Q: What does DFT (PBE) give for Co1 Mn2 Nb3 Si3 (space group No. 38)?
A: The lattice constant a is 3.600 Å, the lattice constant b is 11.01 Å and the lattice constant c is 6.298 Å.

Q: What does DFT (PBEsol) give for Nb1 O4 Ru1 (space group No. 65) ([010] axis strained uniaxially by -1.2%)?
A: The lattice constant a is 6.484 Å, the lattice constant b is 6.517 Å, the lattice constant c is 3.111 Å, the density is 6.517 g/cm³, the mean distance to the nearest neighbour is 1.991 Å and the shortest distance from Ru to its first shell of neighbours is 1.988 Å.

Q: What does DFT (PBE) give for SrCoOS (space group Pmmm) (at 2 GPa)?
A: The lattice constant a is 3.887 Å, the lattice constant b is 4.099 Å, the lattice constant c is 4.493 Å, the density is 4.515 g/cm³, the mean distance to the nearest neighbour is 2.239 Å and the shortest distance from S to its first shell of neighbours is 2.247 Å.

Task: estimate the rev-vdW-DF2 result for Mo3 Te8 W1 (space group No. 44) (biaxially strained by -1% in the (010) plane).
Answer: lattice constant a 3.500 Å, lattice constant b 28.28 Å, lattice constant c 6.062 Å, density 8.261 g/cm³, mean distance to the nearest neighbour 2.726 Å and shortest distance from Te to its first shell of neighbours 2.725 Å

Q: What does r2SCAN meta-GGA give for Mg1 Se3 Zn2 (space group No. 44) ([001] axis strained uniaxially by +3%)?
A: The lattice constant a is 4.020 Å, the lattice constant b is 12.07 Å, the lattice constant c is 5.942 Å, the density is 4.515 g/cm³, the mean distance to the nearest neighbour is 2.478 Å and the shortest distance from Se to its first shell of neighbours is 2.460 Å.

Task: estimate the DFT (PBE) result for Fe3 Ni2 (space group No. 12) ([001] axis strained uniaxially by -2.25%).
Answer: lattice constant a 11.77 Å, lattice constant b 4.028 Å, lattice constant c 2.412 Å, density 8.360 g/cm³, mean distance to the nearest neighbour 2.412 Å and shortest distance from Fe to its first shell of neighbours 2.412 Å

Q: What does DFT (PBE) give for AuSbTe2 (space group R3m) (-1% biaxial strain in the (0001) plane)?
A: The lattice constant a is 4.190 Å, the lattice constant c is 21.82 Å, the density is 8.617 g/cm³, the mean distance to the nearest neighbour is 2.903 Å, the shortest distance from Te to its first shell of neighbours is 2.811 Å and the longest distance from Te to its first shell of neighbours is 3.352 Å.

Experiment gives unstrained Ba2 S3 (I41md) a = 6.112, c = 15.95 Å (experimental cell quoted from ICSD 70058) and a density of 4.13 g/cm³ (single crystal, X-ray density, X-ray diffraction).
Task: estimate the DFT (PBEsol) result for Ba2 S3 (space group No. 109) ([001] axis strained uniaxially by +1.5%).
Answer: lattice constant a 5.849 Å, lattice constant c 16.15 Å, density 4.458 g/cm³, mean distance to the nearest neighbour 2.660 Å, shortest distance from S to its first shell of neighbours 2.101 Å and longest distance from S to its first shell of neighbours 3.259 Å

Q: What does DFT (PBEsol) give for Bi2 Mg1 Ni2 Ti1 (space group No. 160) (biaxially strained by +2% in the (0001) plane)?
A: The lattice constant a is 4.378 Å, the lattice constant c is 20.85 Å, the density is 8.745 g/cm³, the mean distance to the nearest neighbour is 2.565 Å, the shortest distance from Mg to its first shell of neighbours is 2.705 Å and the longest distance from Mg to its first shell of neighbours is 3.086 Å.

Task: estimate the DFT (PBEsol) result for LaLuO3 (space group R-3c).
Answer: lattice constant a 5.940 Å, lattice constant c 14.26 Å, density 8.275 g/cm³, mean distance to the nearest neighbour 2.213 Å, shortest distance from La to its first shell of neighbours 2.308 Å and longest distance from La to its first shell of neighbours 2.308 Å

Q: What does DFT (PBEsol) give for O9 Pb3 Ti2 Zr1 (space group No. 99) (biaxially strained by +1.5% in the (001) plane)?
A: The lattice constant a is 4.013 Å, the lattice constant c is 12.30 Å, the density is 7.986 g/cm³, the mean distance to the nearest neighbour is 2.057 Å, the shortest distance from Pb to its first shell of neighbours is 2.504 Å and the longest distance from Pb to its first shell of neighbours is 2.863 Å.

When FePd (L1_0, P4/mmm) is measured, a = 2.73, c = 3.73 Å (small primitive tetragonal cell).
Q: What does DFT (PBEsol) give for L10 FePd (space group P4/mmm) (spins alternating (001) planes)?
A: The lattice constant a is 2.693 Å, the lattice constant c is 3.634 Å, the density is 10.22 g/cm³ and the mean distance to the nearest neighbour is 2.632 Å.

Measurements on unstrained SnO2 (cassiterite, P42/mnm) find a density of 6.992 g/cm³ (299 K, X-ray diffraction).
Q: What does DFT (PBEsol) give for anatase-type SnO2 ([110] axis strained uniaxially by -3%)?
A: The lattice constant a is 3.987 Å, the lattice constant c is 10.35 Å, the density is 6.088 g/cm³, the mean distance to the nearest neighbour is 2.055 Å, the shortest distance from Sn to its first shell of neighbours is 2.055 Å and the longest distance from Sn to its first shell of neighbours is 2.090 Å.

Q: What does DFT (PBE) give for F3 N3 Pb2 Zr2 (space group No. 47) (at p = 15 GPa)?
A: The lattice constant a is 3.947 Å, the lattice constant b is 4.131 Å, the lattice constant c is 8.519 Å, the density is 8.318 g/cm³, the mean distance to the nearest neighbour is 2.210 Å and the shortest distance from F to its first shell of neighbours is 2.057 Å.

In experiments on Cu1 La1 O1 S1 (P4/nmm), a = 3.996, c = 8.517 Å (powder, X-ray diffraction) and the density is 6.14 g/cm³ (measured density).
Task: estimate the DFT (PBEsol) result for Cu1 La1 O1 S1 (space group No. 129).
Answer: lattice constant a 3.936 Å, lattice constant c 8.380 Å, density 6.408 g/cm³ and mean distance to the nearest neighbour 2.360 Å

Task: estimate the DFT (PBE) result for CuPt-ordered In2PAs (space group R3m) (-0.5% uniaxial strain along [0001]).
Answer: lattice constant a 4.288 Å, lattice constant c 20.91 Å, density 5.019 g/cm³, mean distance to the nearest neighbour 2.599 Å, shortest distance from P to its first shell of neighbours 2.574 Å and longest distance from P to its first shell of neighbours 2.605 Å